Calculated properties

[PBEsol] NiFe, thin (110)-oriented layer, t_film ≈ 9 Å, surface ∥ parent {100}_cubic: density of states within about 0.2 eV of the Fermi energy = 0.916 states/eV per atom, electron spin polarization in an energy window around EF = -53.21 %, maximum site-projected spin moment = 2.914 μ_B
[PBEsol] HfNbCN (R3m): density of states within about 0.4 eV of the Fermi energy = 0.317 states/eV per atom
[WC] GaAlN2 (P3m1): volume per atom = 11 Å^3/atom
[HSE06+D3(BJ)-ATM] Ga3AlO6 (Cm): calculated largest spacing between adjacent energy levels near the Fermi level = 4.558 eV, calculated energy of the lowest unoccupied state relative to the highest occupied state = 4.558 eV [experimental value: Al0.5Ga1.5O3 (alloy, monoclinic beta, C2/m): band gap = 5.15 eV (film, XPS energy loss onset)]
[revPBE] InGaP2 (P3m1), (11-20) surface, 4.0 Å film: ionization energy = 5.6 eV
[SCAN] W3ZrGeSi4 (Cm) (remark: doubtful: it includes the strain energy of another functional's geometry): formation energy = -0.1 eV per atom
[RPBE] GaBP2 (P3m1), (11-20) surface, 7.0 Å film (remark: doubtful: it includes the strain energy of another functional's geometry): γ_surf = 0.3 J/m2
[PBE] Bi2InSbTe6, neutral Bi vacancy (site 1 of 2) in a sheet, 20-atom cell: distance between the outermost atomic planes = 7.732 Å, mean outward NN displacement Δr around the defect = -0.016 Å, largest displacement of a host atom = 1.689 Å
[PBE] ZnGa2O4 (I4_1/amd), N_O, 1 out of 16: M_tot per cell = 1 μ_B, maximum site-projected spin moment = 0.394 μ_B
[PET-OMat-S (machine-learned potential)] Rb2Ca2Cl5Br (Cmmm): formation energy = -2.4 eV per atom
[PBE] AuCuIn8 (C222): formation energy = -0.1 eV per atom
[PBE] SrCaSTe (R3m): a-axis length = 4.385 Å, length of lattice vector c = 21.72 Å, D_calc = 3.957 g/cm3, ⟨dNN⟩ = 3.039 Å, shortest interatomic distance = 2.975 Å
[SCAN] K3NaTe2 (P-4m2): formation energy = -1.1 eV per atom
[RPBE] (11-20) CdHgSeTe surface (R3m), 4.5 Å thick film: electron affinity = 3.4 eV
[LDA] ZrGeSi2N4O2 (P1) (remark: doubtful): conduction-band effective mass = 0.96 m_0
[PBE] PtCu6 (C2/m): formation energy = -0.1 eV per atom
[rev-vdW-DF2] (11-20) MoSiC2 surface (P6_3mc), 6.2 Å thick film: vacuum work function = 4.9 eV
[PBE] TaCo2 (R-3m), neutral V_Co (site 2 of 2), biaxially strained by +1% in the (111) plane, cell of 24 atoms: density of states within about 0.4 eV of the Fermi energy = 1.427 states/eV per atom, electron spin polarization in an energy window around EF = -0.42 %, maximum site-projected spin moment = 0.016 μ_B
[PBE] Ge2CSi7 (P1), Al_Ge (site 2 of 2), 1 out of 8: calculated energy of the lowest unoccupied state relative to the highest occupied state = 0.000 eV
[PBE+D3(BJ)] (11-20) NaSbSeTe surface (R3m), 8.4 Å thick film: ionization energy = 4.5 eV
[LDA] Pd2PtCo3O6, thin (100)-oriented layer, film thickness ~13 Å, plane indexed on the ordered lattice, S replacing the outermost O atoms: vacuum work function = 5.5 eV
[r2SCAN] TiPt3Si3Ge (Pm) (remark: doubtful: it includes the strain energy of another functional's geometry): formation energy = -0.6 eV per atom
[r2SCAN+D3(BJ)] WMoS2Se2 (Pm), sheet, 2 layers (remark: doubtful): conduction-band effective mass = 0.48 m_0
[r2SCAN+D4] Zn6S2Se3Te (P3m1), Sb_Se (site 1 of 3), 1 out of 9 (remark: doubtful): M_tot per cell = 0.495 μ_B, maximum site-projected spin moment = 0.112 μ_B
[PBEsol] (100) CoNi2Si6 surface (I4/mmm), 3.8 Å thick film: calculated band-gap energy = 0.0 eV
[LDA (VWN)] Pd (Fm-3m), (110) surface, 9.6 Å film (remark: doubtful: the average over energy may be far from the value at the Fermi level itself, and can even change the other way): density of states within about 0.2 eV of the Fermi energy = 2.266 states/eV per atom
[PBEsol] HfZr4N5 (Immm): formation energy = -2.0 eV per atom
[PBE] Bi3SbS6, neutral V_S (site 3 of 6) in a sheet, supercell of 30 atoms: electron affinity = 4.2 eV
[PBEsol] (11-20) LaAgO2 surface (R-3m), 5.7 Å thick film: ⟨dNN⟩ = 2.078 Å, film thickness measured between the outermost atomic centers = 3.603 Å, shortest interatomic distance = 2.005 Å
[PBE] Tl2Ga2STe3 (Cmcm): conduction-band effective mass = 0.54 m_0
[PBE0@PBE] Mg2SiO4 (P-3m1), F_O (site 1 of 2), 1 out of 24: calculated largest spacing between adjacent energy levels near the Fermi level = 3.639 eV, calculated energy of the lowest unoccupied state relative to the highest occupied state = 2.751 eV, M_tot per cell = 1 μ_B, maximum site-projected spin moment = 0.299 μ_B [experimental value: undoped Mg2SiO4 (forsterite, Pnma): band gap = 8.7 eV (300 K, normal-incidence specular reflectance)]
[LAK] Nb3Sb (Pm-3n): calculated band-gap energy = 0.0 eV [experimental value: band gap = 0 eV (A15, a metal, no gap)]